Calculated properties

We ran HSE06 on Cu<sub>2</sub>GaAlS<sub>4</sub> (I-42m) and found that its calculated E<sub>gap</sub> is 2.20 eV.
We ran r2SCAN on CsLiTeBr<sub>5</sub>Cl (P1) and found that its maximum zone-centre vibrational frequency of the computational cell is 269.6 cm-1 and its mixing energy relative to CsLiTeCl<sub>6</sub> and CsLiTeBr<sub>6</sub> in the P312 structure is -0.923 meV per atom.
We ran HSE06 on MgZn<sub>6</sub>Se<sub>7</sub> (R3m) and found that its calculated minimum direct energy gap is 2.490 eV.
We ran r2SCAN on LaAg<sub>2</sub>Al<sub>2</sub> (I4/mmm) ([110] axis strained uniaxially by +3%) and found that its DOS near E<sub>F</sub> (about ±0.2 eV) is 0.531 states/eV per atom, its strain-induced change in total energy is 3.760 meV per atom and its σ<sub>uniaxial</sub> (tensile > 0) is 1.842 GPa.
When TaMo5 (P2/m) (-1% uniaxial strain along [100]) is calculated with r2SCAN, the lowest zone-centre optic mode frequency (negative when imaginary) is 158.5 cm-1.
When CsRb<sub>2</sub>Au<sub>3</sub>P<sub>2</sub> (R-3m) is calculated with HSE06, the calculated E<sub>gap</sub> is 1.80 eV.
When chalcopyrite CdSiAs<sub>2</sub> (I-42d) is calculated with r2SCAN, the incompressibility is 69 GPa.
When Cu3AuF8 (C2/m) is calculated with r2SCAN+D3(BJ) (remark: not the ground state; doubtful), the harmonic average of the effective mass of holes over crystal directions is 5.640 m_e.
When PbCdSn<sub>2</sub>Sb<sub>4</sub> (I-4) (+0.8% biaxial strain parallel to (001)) is calculated with r2SCAN (remark: without LO-TO splitting), the top zone-centre optical mode is 169 cm-1.
When YClBr2 (C2/m) (+2.25% biaxial strain in the (001) plane) is calculated with LDA, the strain-induced change in total energy is 3.442 meV per atom and the average in-plane normal stress (+ tensile, − compressive) is 0.760 GPa.
When BaAgN<sub>2</sub> (P4/mmm) (in the BaAgO<sub>2</sub> lattice) is calculated with HSE06, the DOS near E<sub>F</sub> (about ±0.2 eV) is 0.836 states/eV per atom and the mean Fermi speed is 2.950 10⁵ m/s.
We ran PBEsol on Ba<sub>2</sub>Zn<sub>3</sub> (R-3m) (in the Ba<sub>2</sub>Au<sub>3</sub> lattice) and found that its out-of-plane (c-axis) ρλ product is 33.85 10⁻¹⁶ Ω m².
When IrAl<sub>6</sub>Si<sub>2</sub> (P-62m) is calculated with rSCAN (remark: doubtful: it includes the strain energy of another functional's geometry), the formation enthalpy is -0.29 eV per atom.
When SnB<sub>2</sub>O<sub>3</sub>Cl<sub>2</sub> (P31m) is calculated with HSE06, the calculated E<sub>gap</sub> is 3.62 eV.
When Y<sub>2</sub>ZnSi (Amm2) is calculated with PET-MAD-S 1.6 (machine-learned potential), the cell volume per atom is 23.2 A^3/atom.
When Pd<sub>3</sub>ZnO<sub>6</sub> (Cmmm) is calculated with r2SCAN+rVV10, the formation enthalpy is -0.82 eV per atom.
We ran rVV10 on Sr<sub>3</sub>Bi<sub>2</sub>S<sub>4</sub>Te<sub>2</sub> (R-3m) and found that its incompressibility is 40 GPa.
When KPbIrH6 (F-43m) is calculated with TASK, the calculated E<sub>gap</sub> is 3.33 eV.
When KCuCl2 (I-42d) is calculated with PET-MAD-S 1.6+D3(BJ) (machine-learned potential) (remark: doubtful: it relaxed to a cell whose proportions differ from the given one's by over 8%), the cell volume per atom is 23.0 A^3/atom.
When K2TaNbO6 (R3) is calculated with r2SCAN, the total (electronic + ionic) dielectric constant is 10.6. Experiment gives KTa0.50Nb0.50O3 (alloy) a static permittivity of 290 (at 12.5 GHz, 350 nm film on R-plane sapphire, resonant cavity).
We ran LDA on rock-salt InP ([111] axis strained uniaxially by -1.5%) (remark: without LO-TO splitting) and found that its top zone-centre optical mode is 182 cm-1. In the lab, unstrained InP (zinc blende (B3), F-43m) shows a highest zone-centre phonon of 306.9 cm⁻¹ (confocal micro-Raman).
We ran PET-OMAD-S (machine-learned potential) on Al<sub>4</sub>SbBi<sub>3</sub> (P-43m) and found that its incompressibility is 39 GPa.
We ran PBEsol on CaReF<sub>6</sub> (R-3) (-2% biaxial strain parallel to (11-20)) (remark: without LO-TO splitting) and found that its top zone-centre optical mode is 655 cm-1.
We ran r2SCAN on ZnMg<sub>3</sub>S<sub>3</sub>Se (R3m) (+0.5% biaxial strain parallel to (11-20)) (remark: without LO-TO splitting) and found that its top zone-centre optical mode is 394 cm-1.
We ran HSE06 on TiPt<sub>4</sub>Al (Cmmm) (in the TiCu<sub>4</sub>Al lattice) and found that its DOS near E<sub>F</sub> (about ±0.2 eV) is 0.413 states/eV per atom.
When BaSrScNbO6 (Cm) is calculated with HLE16 (remark: doubtful), the electron band mass is 0.92 m_e.
When GeSn2C3 (P3m1) is calculated with r2SCAN, the formation enthalpy is 0.64 eV per atom.
When Ba<sub>2</sub>Pd<sub>3</sub>P (Pmm2) is calculated with LDA, the DOS near E<sub>F</sub> (about ±0.2 eV) is 0.536 states/eV per atom.
When Sr2GeO4 (I4/mmm) is calculated with PBEsol, the calculated E<sub>gap</sub> is 2.88 eV.
When KAg<sub>2</sub>PSe<sub>4</sub> (I-42m) is calculated with r2SCAN+D4, the harmonic average of the effective mass of holes over crystal directions is 0.444 m_e.
We ran HSE06 on RbK2ReO4 (#82) (remark: without LO-TO splitting) and found that its top zone-centre optical mode is 881 cm-1.
We ran AM05 on Ba<sub>3</sub>GeO (Pm-3m) and found that its maximum zone-centre vibrational frequency of the computational cell is 306.4 cm-1.